{"formula": "Ta3W4B2", "sg": "#65", "case": "(081) surface plane", "xc": "DFT-r2SCAN", "electron work function [eV]": 4.80}
{"formula": "Cs2ThNi6P6", "sg": "I4/mmm", "xc": "DFT-r2SCAN", "plasma frequency along the a axis [eV]": 4.93, "ħω_p,b [eV]": 4.93, "c-axis plasma frequency [eV]": 0.37, "plasma frequency anisotropy ωp,mid/ωp,min": 13.3}
{"formula": "MgFeP2O7", "sg": "P-1", "xc": "HSE06, on the structure from r²SCAN+U", "optical dielectric constant": 2.78}
{"formula": "Al20Si4P15", "sg": "#51", "xc": "r²SCAN, for the best-conducting or the mean polarisation", "remark": "above a zero of ε1 at 1.25 eV that is too damped to count", "ħω_p of the lowest plasmon (most conductive polarisation or polarisation average) [eV]": 17.15}
{"formula": "Ta2O3Br3", "sg": "Pmmm", "xc": "DFT-HSE06", "formation energy from the elements [eV atom⁻¹]": -2.06}
{"formula": "LiGaGe2N4", "sg": "#121", "case": "temperature: 300", "xc": "Boltzmann equation in r²SCAN", "Tr(κL)/3 (r2SCAN, T = 300 K) [W m-1 K-1]": 77.2, "lowest principal lattice thermal conductivity at 300 K from the phonon Boltzmann equation with r2SCAN force constants [W m-1 K-1]": 75.06, "κph anisotropy ratio (max/min, 300 K, r2SCAN-BTE)": 1.04, "r2SCAN BTE mode-averaged phonon linewidth normalized by frequency at 300 K [%]": 0.31, "relative coherence contribution to the lattice thermal conductivity at 300 K (BTE, r2SCAN) [%]": 0.23}
{"formula": "Ta3Ir4Al", "sg": "#123", "xc": "DFT-r2SCAN", "magnetic moment per atom [μB/atom]": 0.00}
{"formula": "ordered Sn0.5Ge0.5Te", "sg": "#8", "xc": "r²SCAN+rVV10", "E_compound − E_competing phases [meV atom⁻¹]": 23}
{"formula": "NaMoIO6", "sg": "#18", "xc": "DFT-r2SCAN", "high-frequency dielectric constant ε∞ (r2SCAN)": 4.02}
{"formula": "K2Se3", "sg": "#71", "xc": "DFT-HSE06", "computed band gap Eg [eV]": 1.42}
{"formula": "Zr3NbN4", "sg": "#12", "case": "(31-1) surface plane", "xc": "DFT-r2SCAN", "surface energy per unit area [J/m2]": 1.47}
{"formula": "Ni2O3", "sg": "R-3c", "xc": "DFT-r2SCAN", "bulk elastic modulus [GPa]": 235}
{"formula": "suanite (Mg2B2O5)", "xc": "DFT-r2SCAN", "volume [A^3/atom]": 9.5, "expt.": "volume = 9.51 Å³/atom (293 K, diffraction)"}
{"formula": "AgNbO3", "sg": "#148", "case": "(2-1-16) surface plane", "xc": "DFT-r2SCAN", "surface energy per unit area [J/m2]": 0.65}
{"formula": "CrB3", "sg": "#166", "case": "(01-15) surface plane, ISPIN = 1", "xc": "DFT-r2SCAN", "electron work function [eV]": 4.55}
{"formula": "RbSc2NbO6", "sg": "R-3", "xc": "PBE0", "computed band gap Eg [eV]": 6.08}